Formula & Space group & Case & Functional & Remark & Result & experiment \\
\hline
AuInSb₂ & No. 25 & - & OFR2 & - & formation energy 0.13 eV/atom & - \\
Au₄SbPBi₂ & No. 82 & - & HSE06 & - & density of states within about 0.2 eV of the Fermi level 0.373 states/eV per atom & - \\
Hg₂SiS₄ & No. 121 & - & SevenNet-0+D3(BJ) (machine-learned potential) & - & lowest optical phonon at the zone centre (negative if imaginary) 34.72 cm⁻¹ & - \\
NaCeS₂ & No. 166 & - & HSE03 & - & largest spin moment on one atom 0.984 μB & - \\
Sc₂ZrIn & No. 123 & - & r2SCAN+D3(BJ)-ATM & - & formation energy -0.32 eV/atom & - \\
Pb3Sn2SeTe4 & I4mm & - & r2SCAN & - & volume 33.0 Å³/atom & - \\
Al2SeSH2 & P1 & - & r2SCAN+D3(BJ) & doubtful: the cell and its end members may not have kept one structure & energy of mixing from AlSeH and AlSH in the P1 structure 2.898 meV/atom & - \\
MnGa2 & P6/mmm & - & HISS & - & density of states within about 0.4 eV of the Fermi level 0.288 states/eV per atom; highest zone-centre vibration of the computed cell 227.1 cm⁻¹; largest spin moment on one atom 4.619 μB & - \\
Ba3MoSe6 & C2/m & - & PBEsol & - & volume 29.4 Å³/atom & - \\
ScAgO₂ & No. 194 & - & evGW0@r2SCAN & - & calculated band gap 3.93 eV & ScAgO2 (R-3m): optical gap 3.8 eV (powder, diffuse reflectance) \\
InGaAlSb3 & Cm & - & MACE-MPA-0 (machine-learned potential) & - & shear modulus (Hill average) 22.30 GPa; Young's modulus (Hill average) 57.74 GPa; highest zone-centre vibration of the computed cell 290.5 cm⁻¹; energy of mixing from Ga2AlSb3 and In2AlSb3 in the Cm structure 2.530 meV/atom; Poisson's ratio (Hill average) 0.294; Vickers hardness (empirical estimate) 3.368 GPa & - \\
zinc-blende boron monophosphide & No. 216 & -1.2% uniaxial strain along [001] & PET-OMAD-S (machine-learned potential) & - & volume 11.5 Å³/atom & unstrained BP (F-43m): volume 11.68 Å³/atom (diffraction) \\
SrRuTeO6 & P312 & -2.4% uniaxial strain along [0001] & mBJ & - & net magnetic moment 0.22 μB/atom & - \\
Na₂BaSnBr₆ & No. 146 & - & PBEsol & - & static dielectric constant 10.0 & - \\
RbScC₂S₂O₄ & No. 2 & - & PBEsol & doubtful: the cell and its end members may not have kept one structure & energy of mixing from RbScC2O6 and RbScC2S6 in the R-3 structure 28.30 meV/atom & - \\
gallium monotelluride & No. 166 & +1.5% uniaxial strain along [11-20] & LDA & - & lowest optical phonon at the zone centre (negative if imaginary) 46.31 cm⁻¹ & - \\
ScLaYAg & No. 99 & - & r2SCAN & doubtful: it relaxed to a cell whose proportions differ from the given one's by over 8% & density of states within about 0.2 eV of the Fermi level 1.393 states/eV per atom; mean Fermi velocity 2.623 10⁵ m/s; Drude plasma energy (mean over directions) 3.948 eV; Drude plasma energy (in the basal plane) 4.352 eV; Drude plasma energy (along c) 2.981 eV; resistivity times mean free path, ρλ (mean over directions) 11.06 10⁻¹⁶ Ω m² & - \\
Al2PSb & P3m1 & at 1 GPa & PBEsol+D3 & - & calculated band gap 0.36 eV & - \\
La₂Mn₃CoGe₄ & No. 21 & - & PBEsol & - & calculated band gap 0.00 eV & - \\
Nb3In & Pm-3n & - & MS-B86bl & - & volume 18.6 Å³/atom & volume 18.64 Å³/atom (diffraction) \\
CaLiSn & No. 139 & - & PBEsol & - & density of states within about 0.2 eV of the Fermi level 0.636 states/eV per atom & - \\
Ti₃Se & No. 63 & - & PBEsol+SOC & - & density of states within about 0.2 eV of the Fermi level 0.814 states/eV per atom & - \\
Ag₂Al₂Se₃Te & No. 5 & - & PBEsol & - & hole mass (harmonic mean over directions) 0.283 m_e; shear modulus (Hill average) 17.85 GPa; Young's modulus (Hill average) 48.56 GPa; highest zone-centre vibration of the computed cell 348.0 cm⁻¹; Poisson's ratio (Hill average) 0.360; longitudinal speed of sound in a polycrystal 3.971 km/s & - \\
Ag₂TiSeTe₂ & No. 36 & - & r2SCAN+SOC & - & formation energy -0.46 eV/atom & - \\
V₃SnN & No. 221 & - & GAM & without LO-TO splitting & highest zone-center phonon frequency 590 cm-1 & - \\
TiGe & P63/mmc & - & HSE06 & - & calculated band gap 0.00 eV & - \\
Ag₈Al & No. 139 & +1.5% biaxial strain in the (110) plane & HSE06 & - & calculated band gap 0.00 eV & - \\
Sc₂Te & No. 139 & +3% biaxial strain in the (001) plane & HSE06 & - & volume 23.3 Å³/atom & - \\
Cs₃Rb₂CuSb₂ & No. 166 & - & N12 & doubtful: it includes the strain energy of another functional's geometry & formation energy -0.21 eV/atom & - \\
AuO2F6 & P-1 & at 1 GPa & SCAN+rVV10 & - & largest spin moment on one atom 0.445 μB & - \\
Rb₂VMnF₆ & No. 225 & - & r2SCAN+SOC & - & net magnetic moment 0.20 μB/atom & - \\
manganese diantimonide & No. 58 & - & HSE06 & doubtful: it relaxed to a cell whose proportions differ from the given one's by over 8% & formation energy -0.11 eV/atom & - \\